Calculated properties

Calculations on Zn2AgAu2Ca (P-3m1) (-3% biaxial strain in the (0001) plane) with r²SCAN yield a DOS within ~0.2 eV of EF of 0.380 states/eV per atom, an E_strain of 19.37 meV per atom and an average of the two in-plane principal stresses (tension taken as positive) of -5.199 GPa. With GGA-PBEsol, we obtain for CaSrPCl (P3m1) (remark: without LO-TO splitting) a maximum zone-center phonon frequency (no LO-TO splitting) of 253 1/cm. With DFT-LDA, we obtain for RuNaF6 (P312) a net spin moment of 0.38 μB per atom. With DFT-LDA, we obtain for Ga2MnBaGe (P4/mmm) a DOS within ~0.2 eV of EF of 0.429 states/eV per atom. With GGA-PBEsol, we obtain for Cs2PuCl6 (P-3m1) a V/N of 31.5 A^3/atom. In experiments on it, the volume is 32.26 Å³/atom (diffraction). With HSEsol, we obtain for 2H-silver (-1% biaxial strain in the (11-20) plane) (remark: without LO-TO splitting) a maximum zone-center phonon frequency (no LO-TO splitting) of 185 1/cm. With HSE12s, we obtain for GaAuNi2 (P4/mmm) (+2.4% biaxial strain in the (001) plane, other dimensions held) a theoretical bandgap energy of 0.00 eV. With MS-B86bl, we obtain for BeO (F-43m) a V/N of 7.0 A^3/atom. Measurements on BeO (P63mc) find a volume of 6.90 Å³/atom (diffraction).